[r2SCAN meta-GGA] PdNi (11-20) surface [#156], 6.6 Å slab: magnetization M = 0.58 μB per atom
[DFT (PBEsol)] CaVO3, slab cut parallel to the (100) plane, ≈8 Å thick, O → Se substitution at the outermost O sites: magnetization M = 0.07 μB per atom
[HSE06 hybrid DFT] Sr2UCoO6 [#225]: magnetization M = 0.30 μB per atom
[WC] Gd2Au2Sn (1 0 0) surface [#127], 3.9 Å slab: magnetization M = 2.86 μB per atom
[HSE06 hybrid DFT] RuCo2Ni2Al5 [P4mm], (110) surface, 8.2 Å film: magnetization M = 0.20 μB per atom
[HISS] FeCoNi [#62]: magnetization M = 1.91 μB per atom; vs experimental value: Fe0.333Co0.333Ni0.333 (alloy, Fm-3m): saturation moment per atom 1.702 μB (5 K, SQUID magnetometry)
[HSE06 hybrid DFT] NdTlS2 [R-3m]: magnetization M = 0.75 μB per atom
[DFT (PBEsol)] MnFe2F8 (1 0 1) surface [#121], 4.3 Å slab (remark: not the ground state): magnetization M = 1.22 μB per atom
[EV93] manganese metagermanate (MnGeO3) [#15], (0 0 1) face, 7.7 Å slab (remark: not the ground state): magnetization M = 1.00 μB per atom
[HSE06 hybrid DFT] TaMn2Ge (1 1 0) surface [#225], 10.4 Å slab: magnetization M = 1.48 μB per atom
[HSE06 hybrid DFT] Cs2NiCl5 [#107]: magnetization M = 0.12 μB per atom
[PBEsol+SOC] Fe6SiGe2 [#189]: magnetization M = 1.32 μB per atom
[r2SCAN meta-GGA] Co5Pt4, (110) film, about 11 Å thick ({100} on the underlying cubic axes): magnetization M = 1.29 μB per atom
[DFT (PBEsol)] NiGaO3, slab cut parallel to the (001) plane, ~9 Å slab cut parallel to {0001} of the hexagonal parent structure, with In occupying the outermost Ga sites: magnetization M = 0.20 μB per atom
[vdW-DF-C09] Ru2IrCo4 (11-20) surface [#160], 6.5 Å slab: magnetization M = 0.85 μB per atom
[HSE06 hybrid DFT] Sn2NiF6 (10-10) surface [#147], 5.1 Å slab: magnetization M = 0.22 μB per atom
[DFT (PBEsol)] Sr2NiO4 [I4/mmm]: magnetization M = 0.10 μB per atom
[r2SCAN meta-GGA] Pu4S3OF4 [#121]: magnetization M = 1.67 μB per atom
[r2SCAN meta-GGA] FePtNi2 [I4/mmm], (100) surface, 3.6 Å film: magnetization M = 1.34 μB per atom
[DFT (PBEsol)] Ti2Pd2Sn [R-3m], (10-11) surface, 11.1 Å film: magnetization M = 0.23 μB per atom
[r2SCAN meta-GGA] MnNi3Ga (0 1 0) surface [#15], 12.9 Å slab: magnetization M = 0.98 μB per atom
[HSE06 hybrid DFT] manganese aluminum (MnAl), slab cut parallel to the (100) plane, ca. 8 Å thick, in the ordered crystal's own setting, outermost Al sites occupied by Ga: magnetization M = 1.80 μB per atom
[BLYP+SOC] PdNi3 [#123]: magnetization M = 0.51 μB per atom; vs experimental value: Ni0.75Pd0.25 (alloy, Fm-3m): saturation moment per atom 0.59 μB
[r2SCAN meta-GGA] BaMnPtO6 (11-20) surface [#149], 5.1 Å slab: magnetization M = 0.11 μB per atom